Within HSE06+D3(BJ), La4Ge2Br3Cl (Cm) is found to have a calculated band gap Eg of 0.69 eV.
Within PBEsol, BeHg3S4 (I-42m) (ε_biax = +1% in the (001) plane, all other strains zero) (remark: without LO-TO splitting) is found to have a highest Γ-point phonon frequency of 486 cm^-1.
Na2SrS2 (P-3m1) was studied in HSE06, where its calculated band gap Eg equals 3.98 eV.
Within r2SCAN, RhZnCu4 (F-43m) (on the lattice of RhAuCu4) is found to have a λe-ph of 0.465 and a conduction-electron mean free path at 300 K of 5.862 nm.
Ga2Se2Te (I41md) (-4.5% (110) biaxial strain) was studied in HSE06 (remark: without LO-TO splitting), where its highest Γ-point phonon frequency equals 294 cm^-1.
Within SCAN, RuIrNiAl3 (P3m1) (same cell size and shape as RuCoNiAl3) is found to have an average DOS within approximately ±0.2 eV of the Fermi level of 0.387 states/eV per atom.
Within rev-vdW-DF2, HfTiS3Se (Cm) is found to have an average DOS within approximately ±0.2 eV of the Fermi level of 0.141 states/eV per atom.
Within r2SCAN, TlGeI3 (R-3) is found to have a formation energy from the elements of -0.60 eV per atom.
ZrSc2Pt3Pd3In3 (Imm2) was studied in MS0, where its calculated band gap Eg equals 0.00 eV.
Cu3Al (Immm) (same cell size and shape as Au3Al) was studied in HSE06, where its calculated band gap Eg equals 0.00 eV.
CdYAuGa (F-43m) was studied in HSE06 (remark: doubtful), where its average DOS within approximately ±0.2 eV of the Fermi level equals 0.357 states/eV per atom and its average Fermi velocity equals 8.006 10⁵ m/s.
LaPdSi (P63/mmc) was studied in PBEsol, where its frequency of the lowest Γ-point optical mode (negative values denote imaginary frequencies) equals 69.31 cm^-1, its e-ph resistivity at 300 K (I ∥ ab) equals 42.04 micro-ohm cm, its e-ph resistivity at 300 K (I ∥ c) equals 195.5 micro-ohm cm, its λe-ph equals 1.218 and its conduction-electron mean free path at 300 K equals 2.755 nm.
Within SevenNet-l3i5 (machine-learned potential), BaPdGeSi2 (I4mm) is found to have a frequency of the lowest Γ-point optical mode (negative values denote imaginary frequencies) of 76.26 cm^-1.
Within r2SCAN, LaNiAs (I41md) is found to have a density ρ of 7.344 g cm⁻³, a ⟨dNN⟩ of 2.629 Å, a length of lattice vector a of 4.145 Å, a c lattice constant of 14.35 Å and an average Ni-site bond length (3 nearest neighbors) of 2.392 Å.
Within HISS, Nb5Mo3 (P4/mmm) (-2% (100) biaxial strain) is found to have a calculated band gap Eg of 0.00 eV.
Within MACE-MPA-0 (machine-learned potential), ZrZnCu (P-6m2) is found to have an average volume per atom of 16.5 Å3/atom.
Mg2HfZr3In6 (I4mm) was studied in optB86b-vdW (remark: doubtful: it includes the strain energy of another functional's geometry), where its formation energy from the elements equals -0.21 eV per atom.
Within AM05, BaSrGa (F-43m) (remark: without LO-TO splitting) is found to have a highest Γ-point phonon frequency of 101 cm^-1.
Within PBEsol, sodium gallate (NaGaO2) (I-42d) (-2% (100) biaxial strain) (remark: without LO-TO splitting) is found to have a highest Γ-point phonon frequency of 719 cm^-1.
ordered AlP0.25As0.75 (Amm2) (under 6 GPa) was studied in SCAN0, where its calculated band gap Eg equals 2.73 eV.
Within HSE06, Rb2Li2ThO4 (C2/m) (+1.5% (010) biaxial strain) is found to have a calculated band gap Eg of 4.91 eV.
Within HSE06, FeRh3Al2 (P4/mmm) (uniaxial [100] strain of -1.5%) is found to have an average volume per atom of 13.2 Å3/atom.
Within r2SCAN, tetracobalt nitride (Co4N) (Pm-3m) is found to have an average DOS within approximately ±0.4 eV of the Fermi level of 0.868 states/eV per atom, an electron spin polarization in an energy window around EF of -79.12 % and a highest spin moment of any atom of 2.107 μB. When Co4N (Pm-3m) is measured, the ordered moment is 1.48 μB (film, for Co, 300 K, XMCD).
Within r²SCAN-L, ZrMo2SiC4 (P3m1) (-0.5% biaxial strain in the (10-10) plane) is found to have an average DOS within approximately ±0.2 eV of the Fermi level of 0.341 states/eV per atom.
Sc4TiVPt6 (C2/m) was studied in r2SCAN, where its net spin moment equals 0.25 μB/atom.
Within r2SCAN, TaV2SiC4 (P3m1) (-1% (10-10) biaxial strain) is found to have an average volume per atom of 11.6 Å3/atom.
Within rSCAN, CaWF6 (Fm-3m) (remark: doubtful: the average over energy may be far from the value at the Fermi level itself, and can even change the other way) is found to have an average DOS within approximately ±0.2 eV of the Fermi level of 1.877 states/eV per atom.
Within r2SCAN, BaZrN2 (I-42d) is found to have an average volume per atom of 19.4 Å3/atom.
Within r²SCAN+rVV10, BeCu2GeSe3S (Cm) (remark: doubtful: the gap is so narrow that the bands may be crossed or inverted) is found to have a calculated band gap Eg of 0.13 eV.
SnHg6S3Te4 (Cm) was studied in PBEsol (remark: doubtful: the gap is so narrow that the bands may be inverted), where its conduction-band effective mass equals 0.36 m_e.
Within r2SCAN, CuTi2As3 (P-4m2) is found to have a frequency of the lowest Γ-point optical mode (negative values denote imaginary frequencies) of 81.31 cm^-1.
Within r2SCAN, lanthanum fluoride selenide (LaSeF) (P-6m2) is found to have a calculated band gap Eg of 1.73 eV. Experimentally, LaSeF (P4/nmm) has a band gap of 2.3 eV (powder, diffuse reflectance).